DFT-PBE predicts that a 2D form of BiSnSbTe4 (+3% in-plane uniaxial strain perpendicular to the shortest lattice vector, other dimensions fixed) has an electron affinity of 4.58 eV.
DFT-HSE06 gives LiCrS2 (C2/m) (-1.6% biaxial strain in the (001) plane) a largest spin moment on one atom of 2.956 μB. In experiments on unstrained LiCrS2 (P-3m1), the ordered moment is 2.26 μB (powder, for Cr, neutron diffraction).
SCAN predicts that ZnCoO2 (R-3m) (initial symmetry R-3m) has a largest spin moment on one atom of 2.659 μB.
DFT-PBE predicts that zinc-blende ZnS (F-43m) has a shear modulus (Hill average) of 32.49 GPa, a Young's modulus (Hill average) of 84.22 GPa, an elastic constant C11 of 95.06 GPa, an elastic constant C12 of 55.78 GPa and an elastic constant C44 of 45.52 GPa. Measurements on ZnS (F-43m) find a shear modulus of 32.3 GPa (sphalerite, isotropic polycrystal average), a Young's modulus of 74.5 GPa (Cleartran), a C11 of 104.6 GPa (zincblende, 300 K), a C12 of 64.6 GPa (cubic) and a C44 of 46.13 GPa (β, single crystal).